crystal	symmetry	system	functional	remark	result	experiment
ordered CuTa₀.₅Nb₀.₅O₃	R3	under 6 GPa	GGA-PBEsol	-	hole eff. mass (directional harmonic avg.) 2.075 m_e	-
NiAl2	P-3m1	-1.6% uniaxial strain along [0001]	optB88-vdW	-	density of states within about 0.2 eV of the Fermi energy 0.404 states/eV per atom	-
InGaSiO4	C2/m	-	MACE-MPA-0 (machine-learned potential)	without LO-TO splitting	highest optical phonon frequency at Γ 849 cm-1	-
ordered InP₀.₂₅As₀.₂₅Sb₀.₅	R3m	-	GGA-PBE	-	formation enthalpy -0.14 eV atom⁻¹	-
TiMo₂Al	Fm3̄m	-	DFT-LDA	-	volumetric mass density 7.497 g/cm^3; mean NN distance 2.677 Å; a-axis lattice constant 6.183 Å; average distance from the Mo site to its 8 nearest neighbors 2.677 Å	-
Th5Bi3	P63/mcm	-	r2SCAN meta-GGA	-	density of states within about 0.4 eV of the Fermi energy 1.120 states/eV per atom	-
NbN	Fm3̄m	-	PET-OMat-S (machine-learned potential)	-	K_0 268 GPa	bulk modulus 319 GPa (on a polycrystal)
ordered AlP₀.₂₅As₀.₇₅	R3m	+3% isotropic strain within the (0001) plane	r2SCAN meta-GGA	-	calculated smallest direct gap 1.933 eV	-
NbMoGe₂Si₂	Pm	-	PET-OMat-S (machine-learned potential)	-	atomic volume 15.8 Å³/atom	-
beta-NaS	P6₃/mmc	-	GGA-PBEsol	-	lowest optical phonon frequency at Γ (imaginary shown as negative) 64.46 cm-1	-
ordered Ge₀.₇₅Si₀.₂₅	C2/m	-	GGA-PBE	without LO-TO splitting	highest optical phonon frequency at Γ 446 cm-1	-
CaGa₂Al₂	Imm2	-	GGA-PBE	-	atomic volume 21.0 Å³/atom	CaGa2Al2 (I4/mmm): volume 20.16 Å³/atom (diffraction)
rhombohedral SbI₃	-	+0.5% isotropic strain within the (0001) plane	HSE06@PBE	-	calculated smallest direct gap 2.571 eV	unstrained SbI3 (R-3): band gap 2.3 eV
Ca₂NCl	R3̄m	uniaxial strain ∥ [0001]: -1%	PBE+D3(BJ)	-	calculated bandgap energy 2.38 eV	-
sobolevskite (PdBi)	P6₃/mmc	cell parameters taken from PdTe	PET-OMat-S (machine-learned potential)	-	lowest optical phonon frequency at Γ (imaginary shown as negative) 91.33 cm-1	-
In2O	Pn-3m	-	rSCAN	-	density of states within about 0.2 eV of the Fermi energy 0.416 states/eV per atom	-
HfTi3Si4	Pm	-	GGA-PBEsol	-	density of states within about 0.2 eV of the Fermi energy 0.288 states/eV per atom	-
RuCoNi₂Si₈	Cm	-	GGA-PBE	-	atomic volume 13.6 Å³/atom	-
MoVSe₄	P6̄m2	cell parameters taken from MoVS₄	PBE+D3(BJ)	-	density of states within about 0.2 eV of the Fermi energy 0.396 states/eV per atom; spin polarization near the Fermi level -14.72 %; max. atomic spin moment m_s 0.461 μB	-
WZ InP	-	-	GW (G₀W₀@PBE)	-	calculated smallest direct gap 1.057 eV	InP (P63mc): band gap 1.42 eV (nanostructure, 300 K, photoluminescence)
Mg₂Ni₃O₈	P6₃mc	-	LDA+U	-	calculated smallest direct gap 0.568 eV	-
Cd₅HgS₅Se	P31m	-	PET-OMat-S (machine-learned potential)	-	elastic stiffness c44 14.44 GPa; Poisson's ratio (Voigt–Reuss–Hill average) 0.354; longitudinal wave speed c_L in a polycrystal 3.753 km/s; transverse elastic wave velocity in the polycrystal 1.786 km/s; Θ_D (elastic) 199.6 K	-
ZrPtGe	F4̄3m	-	GGA-PBEsol	-	K_0 157 GPa	-
TaAs	I4₁md	+1% (001) biaxial strain, out-of-plane dimension fixed	MACE-MPA-0 (machine-learned potential)	-	lowest optical phonon frequency at Γ (imaginary shown as negative) 108.0 cm-1	-